At the MACE-MPA-0 (machine-learned potential) level, CoAg2Cu in P2/m, #10 (-1.6% biaxial strain in the (010) plane) shows an average volume per atom of 14.7 Å3/atom.
According to DFT-PBE, GaAl2 in P-3m1, #164 (+1.5% uniaxial strain along [0001]) has an average volume per atom of 17.3 Å3/atom.
According to DFT-PBEsol, BPO4 in P21, #4 (at 15 GPa) has an average volume per atom of 9.1 Å3/atom. Measurements on BPO4 (P3121) at ambient pressure find a volume of 9.48 Å³/atom (diffraction).
At the PET-MAD-S 1.6 (machine-learned potential) level, In3Al3N5P in P3m1, #156 (+1.5% biaxial strain in the (0001) plane) shows an average volume per atom of 14.6 Å3/atom.
According to MACE-MPA-0 (machine-learned potential), B3Al2Sb5 in C2, #5 has an average volume per atom of 22.4 Å3/atom.
According to DFT (LDA), Al2Te3 in R-3c, #167 has an average volume per atom of 26.1 Å3/atom.
At the DFT (LDA) level, Zn3SSe2 in P-3m1, #164 (at 3 GPa) shows an average volume per atom of 16.6 Å3/atom.
At the DFT-PBEsol level, Al3Si6N11 in P4bm, #100 shows an average volume per atom of 10.9 Å3/atom.
At the DFT-PBEsol level, SrSnPb2 in P4/mmm, #123 shows an average volume per atom of 29.3 Å3/atom.
According to PET-OMat-S (machine-learned potential), rock-salt AgCl in Fm-3m has an average volume per atom of 22.0 Å3/atom. As measured, it has a volume of 21.33 Å³/atom (diffraction).
At the DFT (LDA) level, YSc2N3 in P4/mmm, #123 (+1.5% biaxial strain in the (100) plane) shows an average volume per atom of 12.3 Å3/atom.
According to PET-OMat-S (machine-learned potential), Ge-IV (-3% biaxial strain in the (111) plane) has an average volume per atom of 20.9 Å3/atom. Experiment gives unstrained Ge (Fd-3m) a volume of 22.63 Å³/atom (298 K, diffraction).